DFT results

DFT-r2SCAN predicts that Na5Li3Cl8 in R-3m has a volume of 20.1 A^3/atom. r²SCAN+rVV10 predicts that CH3O7PrS in P43, no. 78 has a volume of 10.7 A^3/atom. When it is measured, the volume is 11.02 Å³/atom (296 K, diffraction). r²SCAN+rVV10 gives C6H6CdN4O4 in P-1, no. 2 a volume of 10.5 A^3/atom. In experiments on it, the volume is 10.62 Å³/atom (223 K, diffraction). r²SCAN+rVV10 gives Hg2TcO2F4 in C2/m a volume of 15.0 A^3/atom.